## BaCa4Cd (space group P4/mmm, #123)
HSE06 results
lowest zone-centre optic mode frequency (negative when imaginary): 40.18 1/cm

## Zr4Pt4PbGeSn2 (space group Cm)
B1WC results
calculated band-gap energy: 1.57 eV

## LaTeBr (space group P4/nmm, #129)
PBEsol results
calculated band-gap energy: 0.33 eV

## Cs4Cu3Ag (space group Pmm2, #25), under biaxial strain of +2% in the (001) plane
r2SCAN+D3(BJ)-ATM results
mean in-plane stress (negative in compression): 0.414 GPa

## FeIr3 (space group P4/mmm, #123)
PBEsol+DMFT results
maximum PM-phase persistent d-shell moment: 0.800 μB
max. d-shell μ_inst: 2.037 μB
QP mass enhancement: 1.396

## SnGeSi4 (space group P3m1, #156)
LAK results
ΔHf: 0.14 eV per atom

## BaSrBeAs2 (space group Cm)
PET-MAD-S 1.6 (machine-learned potential) results
polycrystalline transverse sound velocity: 2.396 km/s
elastic-constant Debye temperature TD: 258.0 K

## Zn2SiO4 (space group I-42m, #121)
mBJ results
hole effective mass (harmonic mean over directions): 2.157 mₑ

## IrPt2 (space group I4/mmm, #139)
optB88-vdW results
electronic DOS in a window of about ±0.2 eV centered on the Fermi energy: 1.862 states/eV per atom
average vF: 3.510 10⁵ m/s

## Mg2SiO4 (space group I-42d), at 3 GPa
LDA results
calculated band-gap energy: 5.10 eV
measured: Mg2SiO4 (forsterite, Pnma) at ambient pressure: optical gap = 7.5 eV (single crystal, onset of absorption, possibly excitonic, band gap may be higher, optical transmission)

## Ta8Co2SiGe (space group P422, #89)
r2SCAN results
ΔHf: -0.37 eV per atom

## AgBC4N4 (space group P-43m), +0.75% uniaxial strain along [111]
PET-MAD-S 1.6+D3(BJ) (machine-learned potential) results
cell volume per atom: 18.6 Å^3/atom

## LuAlSi (space group Cmcm, #63)
HSE06 results
calculated band-gap energy: 0.00 eV

## Mg2Ni (space group I4/mcm)
SevenNet-l3i5 (machine-learned potential) results
elastic modulus C44: 25.44 GPa
Poisson's ratio (Voigt–Reuss–Hill average): 0.343
longitudinal wave velocity of the polycrystalline aggregate: 5.519 km/s
polycrystalline transverse sound velocity: 2.699 km/s
elastic-constant Debye temperature TD: 349.7 K
measured: Mg2Ni (P6222): Debye temperature = 420 K (Ni-site Debye temperature only, from gamma-ray scattering, nuclear resonant photon scattering)

## LaCoNiP2 (space group I-4m2, #119)
PET-OMat-S (machine-learned potential) results
lowest zone-centre optic mode frequency (negative when imaginary): 111.1 1/cm

## InVO4 (space group F-43m)
vdW-DF2 results
remark: without LO-TO splitting
ω_max(Γ): 925 1/cm
measured: InVO4 (Cmcm): highest zone-centre phonon = 918 cm⁻¹ (Raman)

## Lu2AsTe (space group R-3m)
r2SCAN results
lowest zone-centre optic mode frequency (negative when imaginary): 96.69 1/cm

## BaGe2O5 (space group C2/c, #15)
optB88-vdW results
remark: doubtful: it includes the strain energy of another functional's geometry
ΔHf: -2.08 eV per atom

## Zr4Nb4Al3Ga (space group Amm2, #38)
HSE06 results
cell volume per atom: 19.2 Å^3/atom

## Fe2P-type CoNiP
HSE06 results
calculated band-gap energy: 0.00 eV

## HfTiLi2 (space group P4mm, #99), fixed HfTiAg2 cell
TPSS results
remark: doubtful: the cell isn't fully relaxed
electronic DOS in a window of about ±0.2 eV centered on the Fermi energy: 0.829 states/eV per atom
average vF: 3.112 10⁵ m/s

## Hf2TiSe6 (space group P-3m1), on the lattice of Hf2TiS6
HSE06+D3(BJ) results
calculated band-gap energy: 0.00 eV

## TiPdPtTe3Se3 (space group R3, #146)
r2SCAN+rVV10 results
calculated band-gap energy: 0.25 eV

## MgSc2SiO6 (space group R-3)
r2SCAN results
ΔHf: -3.32 eV per atom

## Sc3Cu2 (space group I4/mmm, #139), at 4 GPa
MACE-MPA-0 (machine-learned potential) results
cell volume per atom: 17.9 Å^3/atom

## CoPt2Ni (space group P2/m, #10), under biaxial strain of +1.2% in the (001) plane
r2SCAN results
lowest zone-centre optic mode frequency (negative when imaginary): 81.70 1/cm

## tetragonal PbTiO3 (space group P4mm), -1% uniaxial strain along [100]
evGW0@r2SCAN results
calculated band-gap energy: 3.98 eV

## ZrSe3 (space group P21/m), +3% biaxial strain in the (001) plane
GFN1-xTB (tight binding) results
calculated band-gap energy: 0.37 eV
measured: unstrained ZrSe3 (ZrSe3 type, P21/m): optical gap = 1.25 eV

## YNiGe (space group P4/nmm)
HSE06 results
calculated band-gap energy: 0.00 eV

## Al4AsSbBi2 (space group P2/m, #10)
PET-MAD-S 1.6 (machine-learned potential) results
cell volume per atom: 23.4 Å^3/atom

## Ba3Si5 (space group P-62m, #189)
PET-OMAD-S (machine-learned potential) results
lowest zone-centre optic mode frequency (negative when imaginary): 81.42 1/cm

## PtAuBi3 (space group P2_1/m, #11), fixed NiAuBi3 cell
PBEsol results
electronic DOS in a window of about ±0.2 eV centered on the Fermi energy: 0.430 states/eV per atom